DFT results

Q: What does PBEsol give for CoPd₂Si₆ (I4/mmm, no. 139) (lattice fixed to that of CoNi₂Si₆)?
A: The average nearest-neighbour interatomic distance is 2.290 Å and the mean Pd-site bond distance (CN = 8) is 2.352 Å.

Q: What does PBEsol give for Ba₂O₆PbRu (C2/m, no. 12)?
A: The net magnetization is 0.15 μ_B/atom.

Q: What does SevenNet-l3i5 (machine-learned potential) give for Cu₇Ir (P4/mmm, no. 123) (under uniaxial strain of +1.5% in the [110] direction, other dimensions fixed)?
A: The elastic strain energy is 2.000 meV/atom and the applied uniaxial stress (σ > 0 for tension) is 3.366 GPa.

Task: estimate the PBE result for C₅GeSi₄Sn₂ (P3m1, no. 156) (+3% (0001) biaxial strain, out-of-plane dimension fixed).
Answer: average nearest-neighbour interatomic distance 2.009 Å, shortest Si–neighbor distance in the first coordination shell 1.902 Å and longest Si–X distance (X = first-shell neighbor) 2.094 Å

Task: estimate the r2SCAN result for BAlSb2 (R3m).
Answer: DOS near EF (about ±0.2 eV) 0.018 states/eV per atom

Task: estimate the PBEsol result for O₇RuSr₃Ti (I4mm, no. 107) (under biaxial strain of -4.5% in the (110) plane).
Answer: a-axis length 3.856 Å, c-axis length 19.46 Å, density 6.032 g cm⁻³, average nearest-neighbour interatomic distance 2.041 Å, shortest O–neighbor distance in the first coordination shell 1.889 Å and longest O–X distance (X = first-shell neighbor) 1.969 Å

Task: estimate the PBEsol result for MgCu2-type Al₂Sc (under biaxial strain of +4.5% in the (001) plane).
Answer: lowest Γ-point phonon frequency excluding acoustic modes (imaginary reported as negative) 132.7 cm-1

Task: estimate the PET-MAD-S 1.6 (machine-learned potential) result for C₅PbSi₄ (R3m, no. 160) (under biaxial strain of +2.4% in the (0001) plane).
Answer: elastic strain energy 19.06 meV/atom and half-trace of the in-plane stress tensor (compression negative) 10.37 GPa

Q: What does PBE give for TaNb3N4 (Pm) (-1% uniaxial strain along [010])?
A: The atomic volume is 13.0 A^3/atom.

Q: What does AM05 give for Sr2CoWS6 (Fm-3m) (at 8 GPa)?
A: The maximum site-projected spin moment is 0.562 μ_B.

Task: estimate the PBEsol result for LaIr3 (R-3m) (+1% uniaxial strain along [1-100]) (remark: doubtful: the cells may differ in a second way, such as a distortion that only some of them made, so their differences needn't come from the stated change).
Answer: DOS near EF (about ±0.4 eV) 0.888 states/eV per atom, elastic strain energy -0.608 meV/atom and applied uniaxial stress (σ > 0 for tension) 1.087 GPa

Q: What does HSE06@PBE give for CaO₆PbZr₂ (P4mm, no. 99)?
A: The calculated Eg is 4.07 eV.

Q: What does PBE give for a 2D sheet of Sb₂SeTe₂ (in-plane εxx = εyy = +1%)?
A: The average nearest-neighbour interatomic distance is 3.018 Å, the thickness d from the bottommost to the topmost atom is 7.026 Å, the shortest Sb–neighbor distance in the first coordination shell is 3.011 Å and the longest Sb–X distance (X = first-shell neighbor) is 3.045 Å.

Task: estimate the LDA result for C₂TaV (P6₃mc, no. 186).
Answer: E_f -0.05 eV per atom

Q: What does optB88-vdW give for CdO₆Si₂Sn (C2/c, no. 15) (under biaxial strain of -1.2% in the (001) plane)?
A: The calculated Eg is 3.08 eV.

Q: What does PBE give for Mo₄Te₃ (R3̄m, no. 166) (under biaxial strain of +1.6% in the (0001) plane)?
A: The DOS near EF (about ±0.2 eV) is 0.732 states/eV per atom, the elastic strain energy is 5.789 meV/atom and the half-trace of the in-plane stress tensor (compression negative) is 3.088 GPa.

Q: What does PBEsol give for gamma-Li₃O₄P (under biaxial strain of -3% in the (001) plane)?
A: The a-axis length is 10.16 Å, the lattice parameter b is 5.921 Å, the c-axis length is 5.030 Å, the density is 2.541 g cm⁻³, the average nearest-neighbour interatomic distance is 1.675 Å and the shortest O–neighbor distance in the first coordination shell is 1.542 Å.
Measurements on Li3O4P (Pnma) find a = 10.475, b = 6.115, c = 4.923 Å (diffraction, on the paper's own axes). Measurements on unstrained Li3O4P (orthorhombic (S1_2), Pnma) find a density of 2.45 g/cm³.

Q: What does PBE give for B₅Co₂IrW₂ (Imm2, no. 44)?
A: The maximum site-projected spin moment is 0.510 μ_B.

Q: What does LDA give for Ga₃N₄Y (Pm3̄m, no. 221) (remark: doubtful)?
A: The E_f is -0.50 eV per atom.

Q: What does PBE give for Ge₂Ni₃PtSi₂ (Pm, no. 6) (under biaxial strain of +0.5% in the (100) plane)?
A: The atomic volume is 13.9 A^3/atom.

Q: What does PBE+U give for MnO₉Sr₃Ta₂ (P3̄m1, no. 164)?
A: The E_f is -3.28 eV per atom.

Q: What does AM05 give for Mn₃SSe₃Zn (Pm, no. 6) (remark: doubtful: it includes the strain energy of another functional's geometry)?
A: The E_f is -0.32 eV per atom.

Task: estimate the PBE result for AsCoRh (Pnma, no. 62).
Answer: a-axis length 5.950 Å, lattice parameter b 3.789 Å and c-axis length 7.010 Å
Experiment gives AsCoRh (Pnma) a = 5.918, b = 3.746, c = 7.029 Å (diffraction, on the paper's own axes).

Task: estimate the PET-MAD-S 1.6 (machine-learned potential) result for PtIn2 (Fm-3m).
Answer: isotropic shear modulus μ (Hill approximation) 21.99 GPa, VRH-averaged elastic modulus E 60.91 GPa, stiffness matrix element C11 119.1 GPa, stiffness matrix element C12 72.97 GPa and stiffness matrix element C44 21.30 GPa